DFT results

Within EV93, Cd3Hg2Zn3S8 (space group P3m1) (-2% biaxial strain in the (0001) plane) is found to have a computed electronic band gap of 1.2 eV.
Within HSE06, Fe₂LaGe₂ (space group I4/mmm) (+1.6% uniaxial strain along [100], other dimensions held) is found to have a computed electronic band gap of 0.0 eV. Experimentally, unstrained Fe2LaGe2 (I4/mmm) has a band gap of 0 eV (a metal, no gap).
Within HSE06, Mo₂SrO₄ (space group I4₁/amd) is found to have a computed electronic band gap of 2.4 eV.
ordered In₀.₇₅Ga₀.₂₅P₀.₅As₀.₅ (space group P3m1) was studied in PBEsol0, where its computed electronic band gap equals 1.3 eV.
Within r2SCAN, BiCuSr (space group P6̄m2) is found to have a computed electronic band gap of 0.0 eV.
AlPbCsCl₆ (space group P312) was studied in HSE06, where its computed electronic band gap equals 5.0 eV.
Within HISS+SOC, ZrTaTi₂N₄ (space group I4/mmm) is found to have a computed electronic band gap of 0.0 eV.
ordered Sn₀.₂₅Si₀.₇₅O₂ (space group Pmmm) was studied in DD-r2SCANH, where its computed electronic band gap equals 6.9 eV.